First-principles data

| Crystal | Space group | Case | Method | Volume per atom [Å³ per atom] | expt. |
|---|---|---|---|---|---|
| Ca2Ti2SnO8 | C2/m, no. 12 | -3% [001] uniaxial strain | r²SCAN+D3(BJ)-ATM | 13 | - |
| CdHg3Se2Te2 | R3m, no. 160 | external pressure of 2 GPa | SevenNet-0 (machine-learned potential) | 32 | - |
| PbSbSe2I | C2/m, no. 12 | external pressure of 1.5 GPa | PBEsol | 30 | - |
| RhCo6Pd | P-6m2, no. 187 | - | r2SCAN | 12 | - |
| ScPd2Pb | Fm-3m, no. 225 | - | PBEsol | 18 | - |
| As2S2Se | R-3m, no. 166 | - | HSE06+D3(BJ) | 20 | - |
| C8H26Al2N4 | P-1, no. 2 | (001) in-plane biaxial strain of +2% | PET-OMat-S+D3(BJ) (machine-learned potential) | 8 | - |
| Ti2V2SiGe | I4mm, no. 107 | - | r2SCAN | 15 | - |
| In3PAsSb | Pm, no. 6 | (001) in-plane biaxial strain of -2% | PBEsol | 28 | - |
| La10Ag8ZnPt | I4/mmm, no. 139 | - | SevenNet-0 (machine-learned potential) | 28 | - |
| LiMgIr4Sn4 | Pmm2, no. 25 | (001) in-plane biaxial strain of +0.75% | PET-MAD-S 1.6 (machine-learned potential) | 19 | - |
| MoReS2Te2 | Imm2 | -0.8% biaxial strain in the (001) plane | SevenNet-0 (machine-learned potential) | 23 | - |
| TiRh4Zn2Ge | P4/mmm | -2% biaxial strain in the (001) plane | PET-MAD-S 1.6 (machine-learned potential) | 14 | - |
| YLuAu6 | Pmm2, no. 25 | +0.75% [001] uniaxial strain | HSE06 | 20 | - |
| SrCu2GeS4 | I-42m, no. 121 | - | PBEsol | 20 | SrCu2GeS4 (P32): volume = 20.81 Å³/atom (diffraction) |
| V2Fe3Co | P6_3/mmc, no. 194 | - | PBEsol | 11 | - |